Relaxed structures from a DFT study of BAs (F-43m) with Zn on 3.12% of the B sites (1.1×10²¹ cm⁻³); periodic array of neutral dopants, at the undoped r2SCAN lattice

They can include metastable forms, forms that only their symmetry keeps from distorting, and reference structures, such as a clean host or a free molecule. Many lattices were held, and may come from another functional.

A doped cell (32 As, 31 B and 1 Zn atoms), relaxed in r2SCAN on the undoped crystal's lattice:
64
Lattice="9.5689 0 0 0 9.5689 0 0 0 9.5689" pbc="T T T"
B 2.425 2.422 0.012
B 7.146 7.142 0.012
B 4.786 9.567 -0.001
As 5.985 1.191 1.192
As 3.608 3.606 1.193
As 8.377 3.583 1.192
As 1.194 5.982 1.192
As 5.963 5.959 1.193
As 3.587 8.374 1.192
As 1.307 1.303 1.304
As 8.265 8.261 1.304
B 2.426 0.011 2.423
B 0.014 2.422 2.422
B 4.788 2.389 2.389
B 2.392 4.785 2.389
B 7.179 4.779 2.39
B 9.557 7.142 2.423
B 4.783 7.176 2.389
B 7.147 9.554 2.422
As 3.609 1.192 3.606
As 8.377 1.191 3.584
As 1.195 3.605 3.606
As 5.983 3.584 3.585
As 3.588 5.981 3.585
As 8.376 5.959 3.606
As 1.194 8.374 3.584
As 5.963 8.372 3.606
B 2.392 2.389 4.786
B 7.179 2.389 4.781
B 0.001 4.782 4.783
B 4.786 4.782 4.783
B 2.392 7.176 4.781
B 7.18 7.176 4.786
B 0.001 9.567 4.783
B 4.786 9.566 4.783
As 1.194 1.192 5.982
As 5.963 1.192 5.96
As 3.587 3.584 5.981
As 8.376 3.606 5.96
As 1.195 5.96 5.96
As 5.984 5.981 5.981
As 3.609 8.373 5.96
As 8.377 8.374 5.983
B 7.146 0.011 7.144
B 9.557 2.422 7.144
B 0.014 7.143 7.144
B 2.426 9.554 7.143
B 4.783 2.389 7.177
B 2.392 4.78 7.177
B 7.179 4.785 7.177
B 4.788 7.176 7.177
As 8.265 1.303 8.262
As 1.309 8.262 8.261
As 3.587 1.192 8.374
As 1.194 3.584 8.374
As 5.963 3.605 8.373
As 3.609 5.96 8.374
As 8.377 5.982 8.375
As 5.984 8.374 8.375
B 7.146 2.422 9.554
B 0.001 4.783 9.568
B 4.786 4.782 9.567
B 2.425 7.143 9.555
Zn 0.002 9.566 9.567
